Within rev-vdW-DF2, Zr3RuAl3Sn2 (space group P-62m) is found to have a volume of 19.4 Å³ per atom.

Nb2W3Mo4 (space group P-3m1) was studied in SevenNet-0 (machine-learned potential), where its volume equals 16.5 Å³ per atom.

Cs2PbF6 (space group P-3m1) was studied in hybrid DFT (HSE06), where its volume equals 20.7 Å³ per atom.

moganite (SiO2) (space group C2/c) was studied in DFT-LDA, where its volume equals 12.1 Å³ per atom. In the lab, SiO2 (C2/c) shows a volume of 12.67 Å³/atom (298 K, diffraction).

K2PtS2 (space group Immm) (+2% biaxial strain in the (010) plane) was studied in PET-OMat-S (machine-learned potential), where its volume equals 25.7 Å³ per atom. As measured, unstrained K2PtS2 (Immm) has a volume of 23.82 Å³/atom (diffraction).

Within DFT (PBEsol), Sr2ZnPbTe4 (space group P2/m) is found to have a volume of 32.3 Å³ per atom.

LuScSe2 (space group R-3m) was studied in PET-MAD-S 1.6 (machine-learned potential), where its volume equals 21.3 Å³ per atom.

Within MS-B86bl, hcp Mg (space group P63/mmc) (-3.6% uniaxial strain along [11-20]) is found to have a volume of 23.0 Å³ per atom. When unstrained Mg (P63/mmc) is measured, the volume is 23.79 Å³/atom (diffraction).